Simulation summary

PBE run on AsHSr₂ (P4/mmm, No. 123), -3% biaxial strain in the (001) plane (remark: doubtful) finished: N(E) within ~0.2 eV of EF = 0.030 states/eV per atom
r²SCAN run on Cu₂S₂Sr (I4/mmm, No. 139) finished: average volume per atom = 17.8 Å³ per atom
SevenNet-l3i5 (machine-learned potential) run on A15 trivanadium silicide (Pm-3n, No. 223) finished: longitudinal sound velocity vl (polycrystalline) = 6.585 km s⁻¹, S-wave velocity of the polycrystalline material = 3.046 km s⁻¹, Debye temperature from elastic constants = 433.9 K; vs experimental value: longitudinal speed of sound = 7.12 km/s (by ultrasound), transverse speed of sound = 3.82 km/s (by ultrasound), Debye temperature = 501 K (calorimetric)
AM05 run on O₆SnSr₂Ti (P4/mmm, No. 123) finished: calculated E_gap = 2.56 eV
PBE run on O₆PbSrZr₂ (Pmm2, No. 25), -1.2% uniaxial strain along [010] finished: average volume per atom = 14.8 Å³ per atom
r²SCAN run on Mg2SiO4 (P-3m1) finished: ΔHf = -3.01 eV per atom; vs experimental value: Mg2SiO4 (forsterite, Pnma): formation enthalpy = -2175.7 kJ/mol (298 K)
PBEsol run on LiYInP2 (Pmmm) finished: average volume per atom = 18.6 Å³ per atom
PET-MAD-S 1.6+D3(BJ) (machine-learned potential) run on SrV₂O₆ (strontium metavanadate) (Fm-3m, No. 225) finished: Hill shear modulus = 134.2 GPa, VRH-averaged elastic modulus E = 331.6 GPa, second-order elastic constant C11 = 425.9 GPa, second-order elastic constant C12 = 100.4 GPa, second-order elastic constant C44 = 117.9 GPa, ν (Hill average) = 0.235